Computed values

We ran r²SCAN+D3(BJ) on C4Cl4S3 in P-1 (at 3 GPa) and found that its volume is 17.7 Å³/atom. Experiment gives C4Cl4S3 (P-1) at ambient pressure a volume of 21.18 Å³/atom (180 K, diffraction).
When LiZnSeH in R-3m is calculated with DFT (LDA) (remark: doubtful: it relaxed to a cell whose proportions differ from the given one's by over 8%), the volume is 14.6 Å³/atom.
We ran PET-OMat-S (machine-learned potential) on Ag$_3$CuLiZn$_4$ in Imm2 ((010) biaxial strain, ε = +1.5%) and found that its volume is 15.6 Å³/atom.
When As$_2$Na$_6$O$_{12}$SbTl$_3$ in I222 is calculated with DFT-HSE06, the volume is 16.4 Å³/atom.
When Ti2CoPd in P4/mmm is calculated with DFT-r2SCAN, the volume is 14.1 Å³/atom.
We ran DFT-r2SCAN on AgBaNaSe$_2$ in Cmme and found that its volume is 27.0 Å³/atom.
We ran DFT-r2SCAN on Co4Ag3 in R-3m (-1.5% uniaxial strain along [11-20]) and found that its volume is 13.6 Å³/atom.
We ran DFT-HSE06 on ZrSiO4 in I41/amd and found that its volume is 10.9 Å³/atom. Experimentally, it has a volume of 10.88 Å³/atom (diffraction).
When Cu$_3$La$_3$Sb$_4$ in I-43d (at p = 4 GPa) is calculated with PET-OMAD-S (machine-learned potential), the volume is 22.1 Å³/atom.
We ran DFT-HSE06 on GaIn$_4$N$_5$ in I-4 and found that its volume is 14.6 Å³/atom.
When MgPt$_5$Sn in P4/mmm is calculated with LAK, the volume is 17.7 Å³/atom.
We ran vdW-DF-cx on CdMg$_2$O$_4$Zn in P3m1 ((0001) biaxial strain, ε = +1.2%) and found that its volume is 13.4 Å³/atom.
We ran rev-vdW-DF2 on Sn4GeS4Se6 in P3m1 (+1.2% uniaxial strain along [0001]) and found that its volume is 24.5 Å³/atom.
When Zn2Cd2S2TeSe in P4/mmm is calculated with PET-MAD-S 1.6 (machine-learned potential), the volume is 21.3 Å³/atom.
We ran DFT-r2SCAN on PSc$_5$Se$_4$ in I4/m and found that its volume is 20.2 Å³/atom.
When Cr$_6$PSn in Pm-3 is calculated with MS1, the volume is 12.1 Å³/atom.
We ran HSE06+D3 on HfSe$_6$TiZr in P312 ((0001) biaxial strain, ε = +1.5%) and found that its volume is 25.2 Å³/atom.
We ran DFT-r2SCAN on IrNi$_2$PtTi$_2$Tl$_2$ in P-4m2 and found that its volume is 15.7 Å³/atom.
When PSF3 in Pmn21 (at 2 GPa) is calculated with rev-vdW-DF2, the volume is 16.2 Å³/atom.
We ran DFT-r2SCAN on Li$_7$N$_{24}$Nb$_{12}$ in P-1 and found that its volume is 12.1 Å³/atom.
We ran DFT-HSE06 on half-Heusler MgPtSn and found that its volume is 20.8 Å³/atom.
We ran WC on orthorhombic tridymite (O$_2$Si) in C222$_1$ and found that its volume is 13.9 Å³/atom. In experiments on O2Si (C2221), the volume is 15.08 Å³/atom (diffraction).
When AlCr$_4$CuSe$_8$ in F-43m is calculated with DFT-PBEsol, the volume is 19.9 Å³/atom.
We ran MACE-MPA-0 (machine-learned potential) on FeO$_6$RuSr in P312 and found that its volume is 14.2 Å³/atom.